DFT results

| Formula | Symmetry | Functional | Remark | Result | expt. |
|---|---|---|---|---|---|
| LiAc2AgO4 | P-1 | DFT-r2SCAN | - | density ρ 8.48 g/cm3; energy relative to competing phases 51 meV/atom; cohesive energy per atom 5.48 eV per atom | - |
| Cd4SeS3 | Pm-3m | r2SCAN+rVV10 | - | magnetic moment 0.00 Bohr magnetons per atom | - |
| NiSi | P6/mmm | DFT-r2SCAN | - | E_form -0.41 eV per atom | NiSi (Pnma): formation enthalpy = -89.6 kJ/mol, or -0.464 eV/atom (298 K) |
| (111)-oriented orthorhombic dimolybdenum carbide surface | - | DFT-r2SCAN | - | surface energy σ 2.73 J/m2 | - |
| La₄SbO₄Cl₂ | I4/mmm, No. 139 | r2SCAN+rVV10 | - | E_form -3.31 eV per atom | - |
| TiSn₆O₈ | I4̄, No. 82 | DD-r2SCANH with spin-orbit coupling | - | theoretical E_g 3.15 eV | - |
| wurtsalt ZnZrN₂ | - | r2SCAN, without spin-orbit coupling, over all directions | - | average electron effective mass 1.39 m_0 | - |
| cubic double perovskite Ba₂ScTaO₆ | - | PBE0 | - | theoretical E_g 5.45 eV | band gap = 4.66 eV (powder, diffuse reflectance) |
| Pt₂Zn | I4/mmm, No. 139 | DFT-r2SCAN | - | density ρ 17.37 g/cm3; energy relative to competing phases 17 meV/atom; cohesive energy per atom 4.71 eV per atom; density of states at the Fermi energy 0.37 per eV per atom | - |
| Zr₄In₂C₃ | P3̄m1, No. 164 | r2SCAN+rVV10 | the magnetic order is undecided | maximum local magnetic moment 0.05 Bohr magnetons; magnetization 0.03 T; magnitude of the spin polarization at the Fermi level 3 % | - |
| Nb₃Se₄ | P6₃/m, No. 176 | DFT-r2SCAN | - | volume per atom 22.0 Å3/atom | volume = 21.48 Å³/atom (diffraction) |
| Mg3Ru(SO4)4 | C2/m | DFT-HSE06 | - | volume per atom 11.2 Å3/atom | - |